Calculated properties

| compound | space group | system | theory | remark | result | experiment |
|---|---|---|---|---|---|---|
| RuV2Ti | F-43m | P = 3 GPa | r²SCAN | - | cell length a 6.018 angstrom; D_calc 7.644 g cm⁻³; mean nearest-neighbor separation 2.606 angstrom; d_min(V–first shell) 2.606 angstrom; longest V–neighbour distance in the first coordination sphere 2.606 angstrom; change in cell volume -1.387 % | - |
| Cu2SiO4 | I-42d | +1.6% biaxial strain in the (001) plane | HSE03 | - | net magnetic moment μ 0.29 μ_B/atom | - |
| GaIrRuCa2Si | Pmm2 | - | PET-MAD-S 1.6 (machine-learned potential) | - | cell volume per atom 20.8 A^3/atom | - |
| Bi6Ag3PtNi2 | R-3 | -1% equibiaxial strain in (0001) | WC | - | density of states N(E) averaged over approximately EF ± 0.4 eV 0.398 states/eV per atom | - |
| NS2 | Im-3 | - | PET-OMat-S+D3(BJ) (machine-learned potential) | without LO-TO splitting | top zone-centre optical mode 1236 cm^-1 | - |
| MoSbBi | I4/mmm | P = 2 GPa | HSE06+D3(BJ) | - | calculated VBM–CBM gap 0.00 eV | - |
| GaIn2Zr | I4/mmm | - | HSE | - | bulk modulus K 93 GPa | - |
| CdZn3O2S2 | C2 | +3% equibiaxial strain in (001) | OFR2 | - | E(ε) − E(0) 9.542 meV per atom; average of the two in-plane principal stresses (tension taken as positive) 3.199 GPa | - |
| YNbO4 | P2/c | +2.4% uniaxial strain along [100], other dimensions held | optB88-vdW | - | calculated VBM–CBM gap 3.45 eV | unstrained YNbO4 (C2/c): band gap = 4.4 eV (transmittance) |
| Ti2W2S7Se | P3m1 | - | optB86b-vdW | - | density of states N(E) averaged over approximately EF ± 0.4 eV 0.287 states/eV per atom | - |
| Zn4Mn2MgO7 | R3m | - | r²SCAN | not the ground state | heat of formation -1.85 eV/atom | - |
| Ir7Ni | Fm-3m | - | BEEF-vdW | without LO-TO splitting | top zone-centre optical mode 203 cm^-1 | - |
| hcp Al | P63/mmc | - | WC | - | density of states N(E) averaged over approximately EF ± 0.2 eV 0.411 states/eV per atom; ⟨vF⟩ 15.13 10⁵ m/s | - |
| TaBaO3 | Pm-3m | - | GGA-PBEsol | - | maximum phonon frequency at Γ (simulation cell) 737.8 cm^-1; Poisson's ratio (Hill) 0.289; longitudinal acoustic velocity (polycrystalline average) 6.023 km s⁻¹; transverse wave speed cT in a polycrystalline solid 3.283 km s⁻¹; Debye temperature ΘD from the average sound velocity 457.8 K | - |
| AlRaO6I | P312 | - | GGA-PBEsol | - | directional harmonic mean hole mass ⟨1/mh*⟩⁻¹ 2.235 m₀; GH 45.88 GPa; Hill-averaged Young's modulus 118.9 GPa; C11 199.1 GPa; C12 80.83 GPa | - |
| CsRbTl2Hg2S4 | P2 | - | optB88-vdW | - | cell volume per atom 34.4 A^3/atom | - |
| W3N | P6322 | - | GGA-PBEsol | - | cell volume per atom 13.1 A^3/atom | - |
| CaIrAs | P-6m2 | - | r²SCAN | - | density of states N(E) averaged over approximately EF ± 0.2 eV 0.585 states/eV per atom; ⟨vF⟩ 5.439 10⁵ m/s; Drude ħω_p (rms average over x, y and z) 5.783 eV; unscreened plasma energy in the basal plane 6.840 eV; ħω_p,c 2.603 eV; (ρλ)_avg over directions 10.56 10⁻¹⁶ Ω m² | - |
| ZnAgAuHf | F-43m | - | WC | - | cell volume per atom 16.9 A^3/atom | - |
| NiPt2Sc | P4/mmm | - | HSE | - | cell volume per atom 14.8 A^3/atom | - |
| CaSrO2 | I41/amd | ε_[110] = +1.5%, uniaxial | GGA-PBEsol | - | lowest zone-center optical phonon frequency (negative if imaginary) 137.7 cm^-1; mean electronic dielectric constant ε∞ 3.866; static refractive index n(0) averaged over directions 1.966 | - |
| Nb2VZrN4 | Pmm2 | - | GGA-PBEsol | - | lowest zone-center optical phonon frequency (negative if imaginary) 164.3 cm^-1; e-ph coupling constant 0.526; 300 K electron mean free path 3.641 nm | - |
| GaAs2 | Pa-3 | - | r²SCAN | - | GH 35.36 GPa; Hill-averaged Young's modulus 90.85 GPa; C11 123.0 GPa; C12 43.83 GPa; C44 32.79 GPa; Poisson's ratio (Hill) 0.284 | - |
| Mg6SSe2Te3 | Pm | +1.2% equibiaxial strain in (100) | MN15-L | - | calculated direct band gap 2.514 eV | - |